Simulation summary

At the BKS (force field) level, α-quartz silicon dioxide (at p = 4.5 GPa) shows an average volume per atom of 12 Å^3/atom. Experiment gives SiO2 (P3221) at ambient pressure a volume of 12.56 Å³/atom (diffraction).

At the DFT-LDA level, SnSc2MgO6 (space group R3) shows an average volume per atom of 11 Å^3/atom.

At the optB88-vdW level, K2RbH2F (space group I4/mmm) (+0.75% (001) biaxial strain) shows an average volume per atom of 22 Å^3/atom.

According to MACE-MPA-0 (machine-learned potential), NbBaP2O8 (space group C2/m) (+1.5% axial strain in the [100] direction) has an average volume per atom of 16 Å^3/atom.

At the DFT (r2SCAN) level, GaOsNbCa (space group F-43m) shows an average volume per atom of 17 Å^3/atom.

According to DFT (PBEsol), InNi (space group P6_3/mmc) has an average volume per atom of 17 Å^3/atom.

According to hybrid DFT (HSE06), TiSn2O4 (space group P-3m1) has an average volume per atom of 17 Å^3/atom.

At the DFT (PBEsol) level, Nb2Zr2C3 (space group R3m) shows an average volume per atom of 13 Å^3/atom.

According to DFT (PBEsol), RbFr2H3 (space group I4/mmm) (-2% (100) biaxial strain) has an average volume per atom of 29 Å^3/atom.

According to DFT (PBEsol), Zn4MgS4Se (space group R3m) (+1% (0001) biaxial strain) has an average volume per atom of 21 Å^3/atom.

At the PET-OMAD-S (machine-learned potential) level, CdSnS3 (space group Pnma) shows an average volume per atom of 21 Å^3/atom.

At the hybrid DFT (HSE06) level, Sb2Ge2O7 (space group C2/m) (at p = 12 GPa) shows an average volume per atom of 11 Å^3/atom.